FeCrV4 [P4/mmm, tetragonal]; r²SCAN; ε″ (interband, 0.5 eV) 66; ε″ (interband, 0.75 eV) 62; ε″ (interband, 1 eV) 50; ε″ (interband, 1.25 eV) 39; ε″ (interband, 1.5 eV) 30; ε″ (interband, 2 eV) 26
Y4Se3S2 [C2/m, monoclinic]; r²SCAN+rVV10; Re εr at 633 nm wavelength 0.88; imaginary part of the dielectric function at 633 nm 1.0
triclinic FeVO4 [P-1]; r²SCAN+U; shear modulus of elasticity 43.4 GPa; elastic modulus (E) 113 GPa; lateral contraction ratio ν 0.31; theoretical density 3.64 g/cc; hydrostatic bulk modulus 94.9 GPa; A^U 0.39; vs experiment: density = 3650 kg/m³, bulk modulus = 80 GPa (give or take 4, by x-ray diffraction under pressure, on a single crystal)
Mn7Si3O14 [P21, monoclinic]; r²SCAN+U; energy separation to the next valence band of the same spin 0.00 eV